| formula | symmetry | system | method | average volume per atom [Å³/atom] | lab value |
|---|---|---|---|---|---|
| Co4Zn3Sn | I4/mmm | - | SCAN+rVV10 | 12.0 | - |
| SrMoO3 | Imma | -1.6% biaxial strain in the (001) plane | r2SCAN | 12.3 | - |
| Ga<sub>3</sub>SbSe<sub>4</sub>Te<sub>2</sub> | #8 | - | PET-OMAD-S+D3(BJ) (machine-learned potential) | 26.0 | - |
| tribarium dinitride | #12 | - | MACE-MPA-0 (machine-learned potential) | 30.8 | - |
| C<sub>2</sub>H<sub>2</sub>Cl<sub>4</sub> | #14 | - | HSE06+D3(BJ) | 17.6 | volume 18.25 Å³/atom (150 K, diffraction) |
| AgFe<sub>2</sub>Ni<sub>4</sub>Pt | #123 | - | EAM (force field) | 12.3 | - |
| Sc6RuTe2 | P-62m | - | MACE-MPA-0 (machine-learned potential) | 22.4 | - |
| AsAuSr | #194 | - | vdW-DF-C09 | 24.1 | - |
| C<sub>4</sub>H<sub>3</sub>F<sub>2</sub>N | #61 | at a pressure of 3 GPa | LDA | 8.2 | C4H3F2N (Pbca) at ambient pressure: volume 10.40 Å³/atom (120 K, diffraction) |
| AgAlO<sub>8</sub>Se<sub>2</sub> | #12 | at a pressure of 6 GPa | r2SCAN | 11.7 | - |
| Al<sub>6</sub>NbTi | #67 | at a pressure of 4 GPa | MACE-MPA-0 (machine-learned potential) | 15.1 | - |
| Pd<sub>5</sub>Pt<sub>4</sub> | #139 | at a pressure of 2 GPa | r2SCAN | 15.1 | - |